Computed values

Task: estimate the DFT-r2SCAN result for NaBa$_{2}$Ge$_{2}$ (P4/mbm, tetragonal).
Answer: formation energy -0.50 eV per atom

Task: estimate the DFT-r2SCAN result for WSb6O12 (R-3).
Answer: net magnetic moment 0.00 μB per atom

Q: What does DFT-r2SCAN give for BeSiN2 (P-42c)?
A: The volume is 8.3 Å³ per atom.
Measurements on BeSiN2 (Pna21) find a volume of 8.36 Å³/atom (diffraction).

Task: estimate the DFT-r2SCAN result for BiGaO$_{4}$(021) (Cmmm, orthorhombic).
Answer: surface energy 0.91 J/m²

Task: estimate the G0W0 from r²SCAN result for LiGeS$_{2}$ (R-3m, rhombohedral).
Answer: narrowing of the bands at the Fermi level by G0W0 from r2SCAN 2 %, occupied bandwidth by G0W0 from r2SCAN 6.71 eV and quasiparticle weight Z at the Fermi level by G0W0 from r2SCAN 0.67

Task: estimate the DFT-r2SCAN result for VO (R-3).
Answer: volume 10.1 Å³ per atom
Measurements on VO (Fm-3m) find a volume of 8.74 Å³/atom (diffraction).

Q: What does Boltzmann equation in r²SCAN give for Zn$_{2}$Si$_{2}$SbAs$_{3}$ (C2, monoclinic)?
A: The share of the lattice thermal conductivity that is tunnelling between modes at 300 K by the Boltzmann equation in r2SCAN is 0.41 %, the ratio of the best direction's lattice thermal conductivity to the worst's at 300 K by the Boltzmann equation in r2SCAN is 1.10, the lattice thermal conductivity in its worst direction at 300 K by the Boltzmann equation in r2SCAN is 15.81 W/(m K), the mean width of the phonons, as a share of their frequency, at 300 K by the Boltzmann equation in r2SCAN is 0.53 % and the mean lattice thermal conductivity at 300 K by the Boltzmann equation in r2SCAN is 16.52 W/(m K).

Q: What does Boltzmann equation in PET-MAD, on a structure that the potential relaxed and DFT didn't give for Rb$_{2}$Au$_{2}$SnSe$_{2}$S$_{2}$ (Pbcn, orthorhombic) (temperature: 300)?
A: The mean lattice thermal conductivity at 300 K by the Boltzmann equation in a learned potential is 0.32 W/(m K), the lattice thermal conductivity in its best direction at 300 K by the Boltzmann equation in a learned potential is 0.47 W/(m K), the lattice thermal conductivity in its worst direction at 300 K by the Boltzmann equation in a learned potential is 0.19 W/(m K), the ratio of the best direction's lattice thermal conductivity to the worst's at 300 K by the Boltzmann equation in a learned potential is 2.41, the mean lattice thermal conductivity with one isotope of each element at 300 K by the Boltzmann equation in a learned potential is 0.33 W/(m K) and the mean width of the phonons, as a share of their frequency, at 300 K by the Boltzmann equation in a learned potential is 5.94 %.

Q: What does DFT-r2SCAN give for RhTl$_{3}$ (Pnma, orthorhombic)?
A: The shear modulus is 18 GPa and the Young's modulus is 48 GPa.

Task: estimate the DFT-r2SCAN result for LiSbO$_{2}$ (P2$_{1}$/c, monoclinic).
Answer: electronic permittivity by r2SCAN 4.08

Task: estimate the r²SCAN+rVV10 result for indium sesquiselenide (C2, monoclinic).
Answer: calculated band gap 0.90 eV
As measured, In2Se3 (phase not stated) has a band gap of 1.3 eV (indirect, bulk).

Q: What does r²SCAN+U give for MoSiO$_{4}$ (Cc, monoclinic)?
A: The bulk modulus is 209 GPa.